Computed values

Ga₂Sb₂PAs₃ in Cm by GGA-PBEsol → mean distance from the Sb site to its 4 nearest neighbours 2.809 Å
SnO₂ in P3₂21 by PBE+D3 → calculated band gap 1.80 eV [experimental value: SnO2 (tetragonal, P42/mnm): band gap 3.6 eV]
Na4TlMnO4 in Pmn21 by PBE+U → formation energy -1.53 eV/atom
CoPtNi₂ in C2/m by r2SCAN meta-GGA → magnetic moment 0.96 μB/atom
ScPbPI2 in P-6m2 by DFT-LDA → hole mass (harmonic mean over directions) 0.902 m_e
Hf₄C₃N in R3̄m by revPBE → density of states within about 0.2 eV of the Fermi level 0.150 states/eV per atom
L12 TaCo₃ in Pm3̄m by GGA-PBEsol → density of states within about 0.2 eV of the Fermi level 1.019 states/eV per atom, mean Fermi velocity 2.483 10⁵ m/s
BiAsSe₂Te, two-dimensional (2D) nanosheet by HSE03 (remark: doubtful) → electron affinity 4.89 eV
ZrTiN₂ in P4/mmm by r2SCAN meta-GGA → volume 11.0 Å³/atom
orthorhombic MgSiN₂ in Pna2₁, in the MnSiN₂ lattice by PBE0 → calculated band gap 6.53 eV [experimental value: unstrained MgSiN2 (Pna21): band gap 5.6 eV (X-ray emission and absorption)]
Ga4As3Sb in Amm2 by SevenNet-l3i5 (machine-learned potential) → volume 25.2 Å³/atom
wurtzite ZnO, under biaxial strain of -0.75% in the (0001) plane by GGA-PBEsol → lattice constant a 3.207 Å, lattice constant c 5.255 Å, density 5.774 g/cm³, mean distance to the nearest neighbour 1.965 Å, shortest distance from Zn to its first shell of neighbours 1.965 Å, longest distance from Zn to its first shell of neighbours 1.971 Å [experimental value: unstrained ZnO (wurtzite, P63mc): a = 3.249, c = 5.204 Å; unstrained ZnO (zincite, P63mc): density 5.68 g/cm³ (from specific gravity)]
Mg4Zn3O7 in Imm2 by GGA-PBE → hole mass (harmonic mean over directions) 2.157 m_e
ZrTi₃O₈ in P2, +1.6% [001] uniaxial strain, lateral dimensions fixed by GGA-PBEsol → calculated band gap 2.67 eV
Li₃Cu in Pm3̄m by WC+SOC (remark: doubtful) → mean Fermi velocity 6.359 10⁵ m/s
Mg₂GeSiO₆ in Cc, under biaxial strain of +1.2% in the (010) plane by r2SCAN meta-GGA → calculated smallest direct gap 4.180 eV
Ba2LaPO6 in Fm-3m by GGA-PBEsol → volume 13.7 Å³/atom
Cs2MnTe2 in Ibam by HSE06 hybrid DFT → calculated band gap 2.67 eV
In2GaYN4 in Pm, +2% uniaxial strain along [001] by SevenNet-l3i5 (machine-learned potential) → volume 15.5 Å³/atom
Ge₃Hf₃N₈ in Pm by AM05 → calculated band gap 1.62 eV
SnSi₁₁ in C222, under biaxial strain of +1.5% in the (001) plane by r2SCAN meta-GGA → longest distance from Sn to its first shell of neighbours 2.819 Å, strain normal to the (001) plane -1.017 %
ZrSi2 in Cmcm by GGA-PBEsol → volume 16.3 Å³/atom [experimental value: volume 16.71 Å³/atom (diffraction)]
hexagonal close-packed Ru by GFN1-xTB (tight binding) (remark: without LO-TO splitting) → highest zone-center phonon 198 cm-1
willemite-II Si₃N₄ by PBE+D3(BJ) → volume 9.7 Å³/atom [experimental value: Si3N4 (P63/m): volume 10.39 Å³/atom (200 K, diffraction)]